Calculated properties

Compound; Space group; System; Theory; Remark; Result; experiment
cubic quadruple perovskite CdMn7O12; -; neutral antisite cadmium on the manganese sublattice (6-fold site), relative to the pure elements, supercell of 40 atoms; DFT-PBEsol; -; formation enthalpy 2.1 eV; -
intermetallic Ti5In(010) surface; Cmmm, No. 65; 12.5 Å thick; DFT-r2SCAN; -; near-Fermi-level density of states (DOS, window half-width ≈ 0.2 eV) 1.575 states/eV per atom; -
ordered Cs0.5K0.5O4Br0.5Cl0.5; R3m, No. 160; -; DFT-HSE06; -; cell volume per atom 19 Å³/atom; -
GeS3Sc4; I4/mmm, No. 139; -; DFT-HSE06; -; computed E_gap 0.0 eV; -
intermetallic Ba2In3Ga4Sn; P-4m2, No. 115; neutral interstitial gallium, 30-atom simulation cell; r²SCAN+D3(BJ)-ATM+SOC; -; near-Fermi-level density of states (DOS, window half-width ≈ 0.4 eV) 0.296 states/eV per atom; -
V2MoMn; -; (110) film, about 8 Å thick, with Co for the outermost Mn; HSEsol; doubtful; near-Fermi-level density of states (DOS, window half-width ≈ 0.2 eV) 0.631 states/eV per atom; -
intermetallic BaPdGa6; P4/mmm, No. 123; -; r²SCAN-L; -; near-Fermi-level density of states (DOS, window half-width ≈ 0.4 eV) 0.322 states/eV per atom; -
cubic Br6IrK2; -; neutral iridium vacancy defect, relative to the pure elements, supercell of 36 atoms; MS-B86bl; doubtful: it includes the strain energy of another functional's geometry; formation enthalpy 4.6 eV; -
CaMnIn4Se8; R3m; As substituting for Se (next to 4 In), 1 in 16; DFT-HSE06; -; "near-Fermi-level density of states (DOS, window half-width ≈ 0.4 eV) 0.184 states/eV per atom; spin polarisation in the vicinity of the Fermi level 75.01 %; net μ_spin per cell 9 μ_B; largest local magnetic moment (spin contribution) 4.513 μ_B"; -
intermetallic InPd2SnBi; C2/m, No. 12; -; SOGGA; -; near-Fermi-level density of states (DOS, window half-width ≈ 0.4 eV) 0.408 states/eV per atom; -
theta-Al2Cu; I4/mcm; Cd substituting for Cu, 6.25% Cd; M11-L; -; near-Fermi-level density of states (DOS, window half-width ≈ 0.4 eV) 0.327 states/eV per atom; -
intermetallic Ba4Au3Al; Pmm2, No. 25; neutral antisite aluminum on the gold sublattice (site 1 of 3), relative to the pure elements, supercell of 32 atoms; MACE-MPA-0 (machine-learned potential); -; formation enthalpy 1.2 eV; -
Hf2Au3; P4/nmm; (100) surface, 7.0 Å film; DFT-HSE06; -; near-Fermi-level density of states (DOS, window half-width ≈ 0.2 eV) 0.406 states/eV per atom; -
RbTaSBr4; C2; neutral Br vacancy (3-fold site), 28-atom cell, from the pure elements; DFT (LDA); doubtful: it includes the strain energy of another functional's geometry; formation enthalpy 3.6 eV; -
ordered PbIn1.5Ga0.5O4; R-3m, No. 166; -; DFT-HSE06; -; formation energy per atom -1.5 eV atom⁻¹; -
Ta7W5; Cmmm; neutral Ta vacancy (next to 7 Ta and 7 W), 24-atom cell; DFT-r2SCAN; doubtful: the result may have an error that comes from the set-up or the analysis; avg. 1NN radial relaxation around the defect (+ outward, − inward) -0.026 angstrom; -
CdI2-type S2Si; P-3m1, No. 164; copper replacing silicon, substitution level 1/9; r²SCAN+D3(BJ); -; "lattice parameter a 3.271 angstrom; lattice constant c 5.791 angstrom; average distance from the dopant site to its 6 nearest neighbors 2.347 angstrom; volumetric strain based on volume per atom -0.868 %"; -
Ti3AuC; Cmcm; Si substituting for C, 1 in 6; DFT-r2SCAN; -; substitution energy E_sub 3.0 eV; -
titanium molybdenum niobium selenide TiMo2NbSe8; Pmm2, No. 25; -; DFT (LDA); -; near-Fermi-level density of states (DOS, window half-width ≈ 0.4 eV) 0.611 states/eV per atom; -
ordered In0.2Ga0.8P(11-20) surface; R3m, No. 160; 3.9 Å thick; r²SCAN+D3(BJ)-ATM; doubtful: it includes the strain energy of another functional's geometry; E_surf 0.8 J m⁻²; -
rutile MgF2; P42/mnm; (100) surface, 13.9 Å film; DFT-HSE06; -; "mean NN distance 1.963 angstrom; distance between the top and bottom atomic planes of the slab 13.57 angstrom; minimum distance between any two atoms 1.899 angstrom"; -
yttrium aluminum silicide Y2Al3Si2; C2/m, No. 12; -; r²SCAN+D3(BJ); -; cell volume per atom 19 Å³/atom; volume 19.11 Å³/atom (293 K, diffraction)
barium iron cobalt phosphide BaFeCoP2; I-4m2, No. 119; -; PBEsol+DMFT; -; "largest persistent d-electron local moment in the paramagnet 0.165 μ_B; instantaneous d-shell moment (maximum over sites) 1.717 μ_B"; -
hafnium molybdenum silicide Hf5MoSi4; P4/m, No. 83; neutral interstitial molybdenum, 30-atom simulation cell; DFT-r2SCAN; -; near-Fermi-level density of states (DOS, window half-width ≈ 0.4 eV) 0.424 states/eV per atom; -